When C$_8$H$_2$Cl$_4$O$_4$ (space group C2/m) (pressure: 3 GPa) is calculated with GW (G0W0 from PBEsol), the calculated bandgap energy is 5.33 eV.
We ran TPSS on AgAl (space group Pm-3m) and found that its cell volume per atom is 16.5 Å^3/atom. Experiment gives AgAl (R-3m) a volume of 17.18 Å³/atom (diffraction).
When Hf$_6$CN$_2$ (space group P-31m) (-1.5% biaxial strain parallel to (10-10), zero out-of-plane strain) is calculated with r2SCAN-L, the calculated bandgap energy is 0.00 eV.
When Cu$_2$NiMoO$_6$ (space group R3) is calculated with PBEsol, the cell volume per atom is 10.2 Å^3/atom.
When Ca$_2$Si$_3$O$_8$ (space group C2/m) is calculated with MACE-MPA-0 (machine-learned potential), the cell volume per atom is 10.7 Å^3/atom.
When Ta6Mo (space group I4/mmm) (at 1.5 GPa) is calculated with r2SCAN, the length of lattice vector a is 3.260 angstrom, the lattice parameter c is 23.17 angstrom, the D$_{calc}$ is 15.94 g/cc, the nearest-neighbor distance averaged over all atoms is 2.821 angstrom, the shortest center-to-vertex distance in the Ta coordination polyhedron is 2.786 angstrom and the first-shell Ta bond distance (max.) is 3.393 angstrom.
We ran HSE06 on Sc3Pd2Ga4 (space group P-6) and found that its average DOS within approximately ±0.2 eV of the Fermi level is 0.240 states/eV per atom.
We ran PBEsol on potassium hexafluoroantimonate(V) (space group Fm-3m) (+0.5% [001] uniaxial strain) and found that its cell volume per atom is 23.3 Å^3/atom.
When Mn$_5$Pt (space group P-62m) is calculated with r2SCAN, the D$_{calc}$ is 11.61 g/cc, the nearest-neighbor distance averaged over all atoms is 2.469 angstrom, the length of lattice vector a is 4.411 angstrom, the lattice parameter c is 3.990 angstrom and the average nearest-neighbor distance at the 12-coordinate Pt site is 2.533 angstrom.
When Pb2FeMoO6 (space group Fm-3m) is calculated with MACE-MPA-0 (machine-learned potential), the bulk modulus is 159 GPa.
When Ga3BiTe2 (space group I4/mmm) is calculated with MACE-MPA-0 (machine-learned potential), the elastic stiffness constant C$_{44}$ is 11.65 GPa, the Poisson's ratio (Hill) is 0.311, the polycrystalline P-wave velocity is 3.076 km/s, the v$_t$ (polycrystal) is 1.611 km/s and the Debye temperature from elastic constants is 180.1 K.
We ran PBEsol on barium titanium trisulfide (space group Pm-3m) and found that its calculated bandgap energy is 0.00 eV. Experiment gives BaTiS3 (hexagonal room-temperature phase, P63cm) a band gap of 0.3 eV (300 K, scanning tunnelling spectroscopy).
We ran r2SCAN on TaIr$_5$ (space group C2/m) and found that its cell volume per atom is 14.7 Å^3/atom.
When Al$_3$CoNi (space group P3m1) is calculated with rSCAN, the average DOS within approximately ±0.2 eV of the Fermi level is 0.544 states/eV per atom.
When IrSbTe (space group Pmn2$_1$) (using the IrAsTe cell parameters) is calculated with PBEsol, the calculated minimum vertical band gap is 0.896 eV.
We ran PBEsol on Zn3CdGa2N2O4 (space group P1) and found that its effective mass of electrons is 0.12 m_e.